First-principles data

In the lab, Si (Fd-3m) at ambient pressure shows a volume of 20.02 Å³/atom (298 K, diffraction). Calculations on Si (space group C2/m, monoclinic) (at 2 GPa) with r2SCAN yield an average volume per atom of 20.5 Å3/atom. With WC, we obtain for potassium magnesium tin telluride (K2MgSnTe4) (space group I-42m, tetragonal) an average volume per atom of 32.9 Å3/atom.